Formula	Symmetry	Case	Method	Remark	Result	measured
ordered SrNiRuSi1.5Ge0.5	No. 5	+1.5% biaxial strain in the (001) plane	DFT (LDA)	-	density of states N(E) averaged over approximately E_F ± 0.2 eV 0.428 states/eV per atom	-
La2CuSi3	P-6m2	-	DFT-PBEsol	-	density of states N(E) averaged over approximately E_F ± 0.2 eV 0.603 states/eV per atom; Drude plasma energy ħω_p averaged over directions 3.647 eV; intraband plasma energy for polarisation parallel to the basal plane 4.330 eV; Drude plasma energy ħω_p along the c axis 1.549 eV; directionally averaged resistivity–mean free path product 17.91 10⁻¹⁶ Ω m²; in-plane ρ_0 × λ (⊥ c) 12.96 10⁻¹⁶ Ω m²	-
TiRhPt	No. 44	-	LDA (VWN)	-	density of states N(E) averaged over approximately E_F ± 0.2 eV 1.092 states/eV per atom; Fermi-surface average of v_F 2.553 10⁵ m/s	-
CdZnGe	No. 63	-	DFT-HSE06	doubtful: it relaxed to a cell whose proportions differ from the given one's by over 8%	density of states N(E) averaged over approximately E_F ± 0.2 eV 0.220 states/eV per atom	-
Co3Al	Fm-3m	-	DFT-r2SCAN	-	density of states N(E) averaged over approximately E_F ± 0.2 eV 0.708 states/eV per atom; Fermi-surface average of v_F 3.645 10⁵ m/s; degree of spin polarisation around E_F -57.57 %; maximum spin magnetic moment on a single atom 2.077 Bohr magnetons	-
V3Nb3Pt2	No. 155	on the lattice of Ta3Nb3Pt2	DFT-PBEsol	-	density of states N(E) averaged over approximately E_F ± 0.2 eV 1.451 states/eV per atom; degree of spin polarisation around E_F 17.98 %; maximum spin magnetic moment on a single atom 0.343 Bohr magnetons	-
SrIr2As2	No. 139	-	SCAN	-	density of states N(E) averaged over approximately E_F ± 0.2 eV 0.395 states/eV per atom	-
MgLaCu2	No. 225	+3.6% biaxial strain in the (111) plane, other dimensions held	optB88-vdW	-	density of states N(E) averaged over approximately E_F ± 0.2 eV 0.737 states/eV per atom; Fermi-surface average of v_F 4.115 10⁵ m/s; average in-plane stress (tensile positive) 3.727 GPa	-
La2Ag3AuSi4	No. 21	at 1.5 GPa	DFT-PBEsol	-	density of states N(E) averaged over approximately E_F ± 0.2 eV 0.247 states/eV per atom	-
C11b Cr2Al	No. 139	+1% uniaxial strain along [100]	HSE12	-	density of states N(E) averaged over approximately E_F ± 0.2 eV 0.379 states/eV per atom; Fermi-surface average of v_F 5.787 10⁵ m/s; strain energy 1.463 meV atom⁻¹; uniaxial stress (tension positive) 3.725 GPa	-
NbPtS3Se	No. 156	-	rVV10	-	density of states N(E) averaged over approximately E_F ± 0.2 eV 0.759 states/eV per atom	-
Sr3InO	No. 221	-	DFT-HSE06	-	density of states N(E) averaged over approximately E_F ± 0.2 eV 0.720 states/eV per atom; stiffness matrix element C11 30.20 GPa; stiffness matrix element C12 46.29 GPa; stiffness matrix element C44 36.77 GPa	-
VHf2S3Se3	No. 156	-	LDA (VWN)	-	density of states N(E) averaged over approximately E_F ± 0.2 eV 0.251 states/eV per atom; degree of spin polarisation around E_F 70.42 %; maximum spin magnetic moment on a single atom 1.139 Bohr magnetons	-
V2NP	No. 194	-	MS-PBEl	-	density of states N(E) averaged over approximately E_F ± 0.2 eV 0.659 states/eV per atom	-
RhAl5	No. 123	-	DFT-HSE06	-	density of states N(E) averaged over approximately E_F ± 0.2 eV 0.307 states/eV per atom	-
Pt4Pd3In	No. 139	on the lattice of Pt4Pd3Al	r2SCAN+D3(BJ)-ATM+SOC	-	density of states N(E) averaged over approximately E_F ± 0.2 eV 1.060 states/eV per atom	-
NiAs-type titanium monoarsenide	-	+4.5% shear strain between [11-20] and [1-100]	DFT-PBEsol	-	density of states N(E) averaged over approximately E_F ± 0.2 eV 0.790 states/eV per atom; Fermi-surface average of v_F 3.013 10⁵ m/s; Drude plasma energy ħω_p averaged over directions 3.397 eV; directionally averaged resistivity–mean free path product 13.50 10⁻¹⁶ Ω m²; strain energy 5.785 meV atom⁻¹; σ_shear 2.430 GPa	-
NbRuSi	No. 187	+3% biaxial strain in the (10-10) plane	MS1	-	density of states N(E) averaged over approximately E_F ± 0.2 eV 0.543 states/eV per atom; Fermi-surface average of v_F 5.165 10⁵ m/s; strain energy 29.92 meV atom⁻¹; average in-plane stress (tensile positive) 10.48 GPa	-
cubic titanium trialuminide	-	-0.5% uniaxial strain along [110]	DFT-HSE06	-	density of states N(E) averaged over approximately E_F ± 0.2 eV 0.491 states/eV per atom; Fermi-surface average of v_F 5.852 10⁵ m/s; strain energy 0.215 meV atom⁻¹; uniaxial stress (tension positive) -0.941 GPa	-
La3C2	No. 164	-	DFT-r2SCAN	-	density of states N(E) averaged over approximately E_F ± 0.2 eV 0.383 states/eV per atom; Drude plasma energy ħω_p averaged over directions 2.347 eV; intraband plasma energy for polarisation parallel to the basal plane 2.688 eV; Drude plasma energy ħω_p along the c axis 1.439 eV; directionally averaged resistivity–mean free path product 33.77 10⁻¹⁶ Ω m²; in-plane ρ_0 × λ (⊥ c) 26.05 10⁻¹⁶ Ω m²	-
body-centered cubic niobium metal	-	+1.5% uniaxial strain along [001], other dimensions held	DFT-PBEsol	-	density of states N(E) averaged over approximately E_F ± 0.2 eV 1.535 states/eV per atom; Fermi-surface average of v_F 5.574 10⁵ m/s; Drude plasma energy ħω_p averaged over directions 9.284 eV; intraband plasma energy for polarisation parallel to the basal plane 9.324 eV; Drude plasma energy ħω_p along the c axis 9.203 eV; directionally averaged resistivity–mean free path product 3.879 10⁻¹⁶ Ω m²	unstrained Nb (Im-3m): plasma energy 7.21 eV (from infrared Drude fit, optical), product of resistivity and mean free path 3.7 10⁻¹⁶ Ω m² (the empirical constant of Goodman and Kuhn)
L21 TiCo2Ge	-	+2% biaxial strain in the (110) plane, other dimensions held	DFT-r2SCAN	-	density of states N(E) averaged over approximately E_F ± 0.2 eV 0.207 states/eV per atom; Fermi-surface average of v_F 4.353 10⁵ m/s; degree of spin polarisation around E_F 99.53 %; maximum spin magnetic moment on a single atom 1.227 Bohr magnetons; strain energy 13.46 meV atom⁻¹; average in-plane stress (tensile positive) 8.376 GPa	-
Ti3MoSi2	Fmm2	+2% uniaxial strain along [010]	LDA (VWN)	-	density of states N(E) averaged over approximately E_F ± 0.2 eV 0.808 states/eV per atom	-
Nb5Cr	No. 123	-	DFT-r2SCAN	-	density of states N(E) averaged over approximately E_F ± 0.2 eV 1.267 states/eV per atom	-